Experiment gives Ir3W (P63/mmc) a volume of 14.35 Å³/atom (diffraction).
Q: What does HSE06 give for Ir$_{3}$W (space group Pm$\bar{3}$m, No. 221)?
A: The volume is 14.4 Å³/atom.

Task: estimate the WC result for ZnRhRuV (space group F$\bar{4}$3m, No. 216).
Answer: density of states within about 0.2 eV of the Fermi level 0.250 states/eV per atom and mean Fermi velocity 3.099 10⁵ m/s

Task: estimate the HISS result for SnCu$_{2}$S$_{3}$ (space group Imm2, No. 44) (+1% (001) biaxial strain).
Answer: energy relative to the unstrained cell 1.053 meV/atom and mean in-plane stress, positive in tension 0.843 GPa

Task: estimate the PET-OMat-S (machine-learned potential) result for Cu2GeTe3 (space group Imm2) (-0.75% uniaxial strain along [001]) (remark: without LO-TO splitting).
Answer: highest zone-center phonon 208 cm-1

Task: estimate the PBEsol result for Pb$_{3}$S$_{2}$Te (space group P$\bar{3}$m1, No. 164).
Answer: volume 28.1 Å³/atom

Task: estimate the HSE06 result for PbTa$_{2}$ (space group Cmcm, No. 63).
Answer: elastic Debye temperature 269.9 K

Q: What does HSE06 give for In$_{2}$Ti$_{3}$Sc$_{3}$ (space group Amm2, No. 38)?
A: The density of states within about 0.2 eV of the Fermi level is 0.331 states/eV per atom, the spin polarisation near the Fermi level is 56.24 % and the largest spin moment on one atom is 1.653 μB.

Task: estimate the sX-LDA result for CaP3 (space group C2/m).
Answer: computed band gap 0.62 eV